| Crystal | Space group | System | Theory | vL (polycrystal) [km s⁻¹] | S-wave velocity of the polycrystalline material [km s⁻¹] | Debye temperature derived from elastic moduli [K] | measured |
|---|---|---|---|---|---|---|---|
| L12 Ga3Sc | Pm-3m | - | PET-OMAD-S (machine-learned potential) | 4.512 | 2.473 | 322.1 | - |
| AuSb2 | Pa-3 | - | PET-OMAD-S (machine-learned potential) | 3.400 | 1.567 | 180.3 | Debye temperature = 152 K (from 197Au recoil-free fraction, Mössbauer recoil-free fraction) |
| GaAlN2 | R3m | +1.6% biaxial strain in the (0001) plane | PBEsol | 8.352 | 4.882 | 719.9 | - |
| HfTi3N2 | Amm2 | - | r2SCAN | 7.001 | 3.936 | 553.7 | - |
| half-Heusler TiPtGe | F-43m | at 12 GPa | PET-OMAD-S (machine-learned potential) | 5.285 | 2.437 | 323.1 | - |
| B20 RuSi | - | - | PET-OMAD-S (machine-learned potential) | 6.232 | 3.303 | 468.9 | - |
| ordered BaSe0.75S0.25 | Pm-3m | - | PBEsol | 3.853 | 2.186 | 222.4 | - |
| B1 NaI | - | - | PBEsol | 2.783 | 1.555 | 160.9 | longitudinal speed of sound = 2.731 km/s (NaCl structure, polycrystal, derived from elastic constants and density, VRH average), transverse speed of sound = 1.518 km/s (NaCl structure, polycrystal, derived from elastic constants and density, VRH average), Debye temperature = 167 K (NaCl structure, 298 K, from elastic constants) |
| B2 MgTl | Pm-3m | - | PET-OMAD-S (machine-learned potential) | 2.543 | 1.138 | 133.4 | - |
| Ta3Nb | Fm-3m | - | PBEsol | 4.368 | 2.029 | 261.5 | Nb0.25Ta0.75 (alloy, Im-3m): Debye temperature = 260 K |
| B1 LiCl | - | pressure: 2.5 GPa | PET-OMAD-S (machine-learned potential) | 5.815 | 3.377 | 449.3 | LiCl (Fm-3m) at ambient pressure: Debye temperature = 422 K (calorimetric, low-temperature limit); LiCl (NaCl structure, Fm-3m) at ambient pressure: longitudinal speed of sound = 5.26 km/s (polycrystal, derived from elastic constants and density, VRH average), transverse speed of sound = 3.058 km/s (polycrystal, derived from elastic constants and density, VRH average) |
| Pt2Ba | Fd-3m | - | PET-OMAD-S (machine-learned potential) | 3.490 | 1.766 | 214.9 | - |
| 3C-GaP | - | pressure: 2 GPa | PET-OMAD-S (machine-learned potential) | 5.894 | 3.268 | 401.8 | GaP (F-43m) at ambient pressure: longitudinal speed of sound = 6.33 km/s, transverse speed of sound = 3.75 km/s; GaP (zincblende, F-43m) at ambient pressure: Debye temperature = 468 K |
| B3 BeS | - | uniaxial strain ε = +0.5% along [110] | PBEsol | 8.763 | 5.241 | 713.3 | - |
| BaPbW2O8 | I-4 | - | LDA | 3.790 | 1.802 | 245.3 | - |
| cubic BaF2 | Fm-3m | - | PBEsol | 4.386 | 2.266 | 282.1 | longitudinal speed of sound = 4.35 km/s (fluorite, polycrystal), transverse speed of sound = 2.284 km/s (fluorite, 298 K, Hill average, pulse superposition), Debye temperature = 282 K (cubic) |
| SnAgMg | F-43m | - | PET-OMAD-S (machine-learned potential) | 3.687 | 1.722 | 205.0 | - |
| B1 NaCl | - | - | PBEsol | 4.588 | 2.633 | 310.6 | longitudinal speed of sound = 4550 m/s (halite), transverse speed of sound = 2.612 km/s (B1 rock salt, 300 K, ultrasonic measurement on single crystals), Debye temperature = 322 K (from elastic constants at 0 K) |
| Al4Os3Co | Im-3m | - | LDA | 5.839 | 3.181 | 452.5 | - |
| vacancy-ordered double perovskite PtCs2I6 | - | - | PET-MAD-S 1.6 (machine-learned potential) | 1.793 | 1.049 | 99.33 | - |
| rock-salt SnTe | Fm-3m | - | PBE | 3.524 | 2.099 | 216.4 | longitudinal speed of sound = 3005 m/s, transverse speed of sound = 1750 m/s (ultrasonic pulse echo), Debye temperature = 175 K (cubic NaCl, calorimetric, 3-D Debye fit to heat capacity, 50 K to room temperature) |
| half-Heusler AgMgSb | - | pressure: 1.5 GPa | PET-OMAD-S (machine-learned potential) | 3.786 | 1.607 | 192.9 | AgMgSb (I-4c2) at ambient pressure: transverse speed of sound = 1.715 km/s; AgMgSb (phase not stated) at ambient pressure: longitudinal speed of sound = 3708 m/s (polycrystal) |
| α-AlLiO2 | R-3m | +1.6% (11-20) biaxial strain | PBEsol | 8.872 | 5.387 | 875.6 | unstrained AlLiO2 (phase not stated): Debye temperature = 676 K (calorimetric, low-temperature heat capacity) |
| zinc blende InP | F-43m | -0.75% (111) biaxial strain | PBEsol | 4.835 | 2.579 | 292.7 | unstrained InP (F-43m): longitudinal speed of sound = 5.16 km/s, Debye temperature = 425 K (quoted as acoustic-phonon Debye temperature, approximate); unstrained InP (zincblende, F-43m): transverse speed of sound = 3.1 km/s (300 K) |
| antifluorite Li2S | - | - | PBEsol | 7.203 | 4.467 | 593.7 | - |
| fluorite-type SrCl2 | - | pressure: 1 GPa | PET-OMAD-S (machine-learned potential) | 4.379 | 2.197 | 245.2 | SrCl2 (fluorite, Fm-3m) at ambient pressure: longitudinal speed of sound = 4.307 km/s (300 K, Hill average from single-crystal constants, resonance), transverse speed of sound = 2.178 km/s (300 K, Hill average from single-crystal constants, resonance), Debye temperature = 236.7 K (single crystal, 298 K, from elastic constants, isotropic Hill average from single-crystal elastic constants, Brillouin scattering) |
| zinc blende ZnS | - | - | PET-OMAD-S (machine-learned potential) | 5.344 | 2.814 | 349.7 | longitudinal speed of sound = 5.31 km/s (sphalerite), transverse speed of sound = 2.78 km/s (from the shear modulus and density), Debye temperature = 315 K (cubic, 300 K) |
| IrCuAl | F-43m | - | PET-OMAD-S (machine-learned potential) | 4.245 | 1.164 | 160.7 | - |
| L21 AlCu2Sc | - | constrained to the ScCu2Ga lattice | PET-OMAD-S (machine-learned potential) | 5.508 | 2.857 | 393.3 | - |
| ordered Na1.25Li0.75Te | P-43m | - | PBEsol | 3.401 | 1.829 | 198.9 | - |
| inverse perovskite PbCa3O | - | - | PBEsol | 4.838 | 3.034 | 354.1 | - |
| Rh3LuB | Pm-3m | - | PET-OMAD-S (machine-learned potential) | 4.933 | 2.500 | 346.0 | - |